First-principles data

the Fe8Ga(201) surface (space group C2/m, monoclinic) was studied in r²SCAN, where its surface energy γ equals 2.44 J m-2.

Within r²SCAN, KNb2CS2 (space group P-3m1, trigonal) is found to have a B0 of 111 GPa.

CaAu2Te2 (space group P-3m1, trigonal) was studied in r²SCAN+rVV10, where its net magnetization equals 0.00 μB/atom.

K3InSb2 (space group P2_1/c, monoclinic) was studied in HSE, where its theoretical minimum direct band gap equals 0.89 eV and its theoretical band gap with SOC equals 0.75 eV.

Within r²SCAN+rVV10, wulfenite (PbMoO4) (space group I41/a) is found to have a mean atomic volume of 14.7 Å³/atom. In the lab, it shows a volume of 14.88 Å³/atom (diffraction).

Zr3Ru3SiP2 (space group P-62m, hexagonal) was studied in r²SCAN, where its B0 equals 218 GPa.

V6MoTc2 (space group C2/m, monoclinic) was studied in r²SCAN, where its modulus of rigidity equals 102 GPa and its Young's modulus equals 267 GPa.

Within r²SCAN, PtSi (space group I4/mcm) is found to have an E_form of -0.41 eV atom⁻¹. Experimentally, PtSi (Pnma) has a formation enthalpy of -120 kJ/mol (298.15 K).